## monoclinic SrBiO2Cl (P21/m, monoclinic), (010) surface plane, 4.2 Å thick
HSEsol results
computed energy gap: 4.19 eV
measured: bulk SrBiO2Cl (Cmcm): band gap = 3.5 eV (powder)

## rhombohedral V2Pd2C (R-3m, rhombohedral)
HSE12s results
computed energy gap: 0.00 eV

## MnAg4Au4Cu2 (Cm)
hybrid DFT (HSE06) results
computed energy gap: 0.00 eV

## cubic rubidium thioarsenate (I-43m, cubic)
TASK results
computed energy gap: 3.23 eV

## HfZr4C5 (I4/mmm), (110) surface, 4.7 Å film
hybrid DFT (HSE06) results
computed energy gap: 0.00 eV

## elpasolite Rb2NaCrF6, (110) surface plane, 5.9 Å thick
DFT-PBEsol results
computed energy gap: 1.98 eV

## trigonal La2Au6Al (P-3m1, trigonal)
r²SCAN+SOC results
computed energy gap: 0.00 eV

## orthorhombic MgZn3O4 (Cmcm, orthorhombic), (010) surface plane, 7.8 Å thick
hybrid DFT (HSE06) results
computed energy gap: 0.82 eV
measured: MgZn3O4 (alloy, P63mc): band gap = 3.83 eV (film, optical absorption)

## monoclinic KAl2NbO6 (C2/c, monoclinic), (001) surface plane, 11.3 Å thick
hybrid DFT (HSE06) results
computed energy gap: 3.84 eV

## hexagonal Ti3Ni3Ge2Si (P-62m, hexagonal)
DFT (LDA) results
computed energy gap: 0.00 eV

## monoclinic Ca3HfZr2N6 (C2/m, monoclinic), (100) surface plane, 14.1 Å thick
vdW-DF3-opt2 results
computed energy gap: 0.52 eV

## Nb2WGe6 (C222)
hybrid DFT (HSE06) results
computed energy gap: 0.00 eV

## orthorhombic Au3Ga2Al (Pmmn, orthorhombic), (001) surface plane, 5.2 Å thick
DFT (r2SCAN) results
computed energy gap: 0.00 eV

## tetragonal La5CoIn (P4/mmm, tetragonal)
DFT-PBEsol results
computed energy gap: 0.00 eV

## orthorhombic ScAsTe (Pnma, orthorhombic)
DFT (LDA) results
remark: doubtful: the gap is so narrow that the bands may be crossed or inverted
computed energy gap: 0.11 eV

## orthorhombic Mg2Zn3SSe4 (Imm2, orthorhombic), (100) surface plane, 8.0 Å thick
HISS results
computed energy gap: 3.64 eV

## tetragonal Ti4CO (I41md, tetragonal), (110) surface plane, 7.4 Å thick
HISS results
computed energy gap: 0.00 eV

## monoclinic Mg2ZrO4 (C2/m, monoclinic), (010) surface plane, 8.3 Å thick
MVS results
computed energy gap: 2.52 eV

## tetragonal HfPd5In4 (P4/mmm, tetragonal), (101) surface plane, 9.7 Å thick
hybrid DFT (HSE06) results
computed energy gap: 0.00 eV

## orthorhombic SrRh2Ga2 (Fddd, orthorhombic), (010) surface plane, 10.5 Å thick
vdW-DF-cx results
computed energy gap: 0.00 eV

## trigonal Ti2SnS6 (P-31m, trigonal)
r²SCAN+D3(BJ) results
computed energy gap: 0.33 eV

## ScRu4Sn6 (I-42m), (001) surface, 14.6 Å film
DFT (LDA) results
computed energy gap: 0.00 eV

## trigonal Ni2Au3CuSn6 (P-31m, trigonal), (11-20) surface plane, 10.7 Å thick
AM05 results
computed energy gap: 0.00 eV

## tetragonal IrRhGe4 (I41/amd, tetragonal), (110) surface plane, 4.2 Å thick
DFT (r2SCAN) results
computed energy gap: 0.00 eV